DFT results

Boltzmann equation in r2SCAN+rVV10 run on Tm2PtO2Se2Cl2 (P-3m1), temperature: 300 finished: direction-averaged lattice contribution to the thermal conductivity at 300 K from Boltzmann transport theory at the r2SCAN level = 26.63 W/m·K, smallest eigenvalue of the κL tensor at 300 K (r2SCAN-BTE) = 1.13 W/m·K, ratio of the largest to the smallest principal lattice thermal conductivity at 300 K in r2SCAN with van der Waals interactions = 34.9, mode-averaged phonon linewidth normalized by frequency at 300 K in r2SCAN with van der Waals corrections = 0.7 %, proportion of κL due to wave-like phonon tunnelling at 300 K (Boltzmann equation, r2SCAN) = 0.0 %
DFT (r2SCAN) run on CaZrF6 (P42/m) (remark: without LO-TO splitting) finished: top zone-centre optical mode = 595 cm⁻¹ [experimental value: CaZrF6 (Fm-3m): highest zone-centre phonon 637 cm⁻¹ (powder, 295 K, micro-Raman)]
r2SCAN+rVV10 run on elpasolite Cs2KScCl6 (Fm-3m) finished: ΔEf = -2.48 eV per atom
DFT (r2SCAN) run on CrB-type HfAl finished: 300 K resistivity of 8-nm-wide square nanowires calculated with the r²SCAN functional = 19.6 μΩ·cm
at 1064 nm, r2SCAN carried to HSE06's gap by Miller's rule run on Pb2(BO3)F (P321), wavelength: 1064 finished: maximum phase-matched d_eff at 1064 nm = 0.00 pm/V, phase-matched figure of merit d_eff²/n³ at 1064 nm = 0.00 pm²/V², d_powder(1064 nm) = 3.84 pm/V, d_max at 1064 nm for E(2ω) ∥ E(ω) = 5.56 pm/V
PBE0 run on NbOCl3·H2O (P2_1/m) finished: theoretical energy band gap = 5.17 eV
DFT (r2SCAN) run on NaAgSe (P4/nmm) finished: mean atomic volume = 21.7 A^3/atom
r2SCAN with spin-orbit coupling run on CaGaGeH (P3m1) finished: split-off energy Δ0 at the VBM in r²SCAN = 0.186 eV, r2SCAN spin splitting at the valence band maximum = 0.000 meV, Rashba parameter at the VBM (r2SCAN) = 0.01 eV Å, conduction-band-edge spin splitting calculated with r²SCAN = 4 meV, valence-band-edge valley splitting calculated with r²SCAN = 0.000 meV
DFT (r2SCAN) run on BaSn(BO3)2 (P312) finished: crystallographic density Dx = 4.76 g/cm3, E_compound − E_competing phases = 81 meV/atom, cohesive energy per atom = 6.00 eV per atom
DFT (r2SCAN) run on RbNaGe2I6 (R3) finished: ΔEf = -0.80 eV per atom
DFT (r2SCAN) run on sodium orthoniobate (Na3NbO4) (I-43m) finished: ΔEf = -2.27 eV per atom
DFT (r2SCAN) run on SrRhGe3 (I4mm) finished: crystallographic density Dx = 6.75 g/cm3, E_compound − E_competing phases = -7 meV/atom, cohesive energy per atom = 4.38 eV per atom, density of states at the Fermi level = 0.33 per eV per atom
DFT (r2SCAN) run on lithium metathiogermanate (Li2GeS3) (Cc) finished: ΔEf = -1.03 eV per atom
DFT (r2SCAN) run on FeIr7 (P4/mmm) finished: crystallographic density Dx = 20.84 g/cm3, E_compound − E_competing phases = 37 meV/atom, cohesive energy per atom = 6.85 eV per atom, density of states at the Fermi level = 0.81 per eV per atom
r2SCAN+D4 run on LiCd2Br2Cl3 (P3m1) finished: static relative permittivity = 7.2
DFT (r2SCAN) run on BaPd2AuP (P4/nmm) finished: ΔEf = -0.76 eV per atom
r2SCAN+D4 run on antimony thiophosphate (SbPS4) (P-1) finished: ΔEf = -0.28 eV per atom
r2SCAN+rVV10, for the best-conducting or the mean polarisation run on AcTe3S (P4/nmm) finished: lowest plasmon energy (best-conducting or mean polarization) = 13.09 eV
DFT (r2SCAN) run on YbMg4S5 (R-3m) finished: ΔEf = -1.80 eV per atom
DFT (PBE) run on TiCu4In (F-43m) finished: largest site-resolved magnetic moment = 0.62 μ_B, saturation magnetization = 0.10 T, magnitude of the spin polarization at the Fermi level = 77 %, energy of the lowest non-ferromagnetic order relative to the ferromagnetic state = 1 meV per magnetic atom
DFT (r2SCAN) run on SrHfS3 (Pnma) finished: ε∞ (r2SCAN) = 6.53
DFT (r2SCAN) run on Al2WO6 (P-31m) finished: net magnetization = 0.00 μB/atom
DFT (r2SCAN) run on BaLa2PtO5 (P4/mbm) finished: theoretical min. direct gap = 3.04 eV
DFT (r2SCAN) run on MnSiP (Aea2) finished: theoretical energy band gap = 0.44 eV